formula	symmetry	functional	volume [Å³ per atom]	measured
Hf₂Au	I4/mmm, no. 139	revTPSS	19.8	volume = 20.19 Å³/atom (diffraction)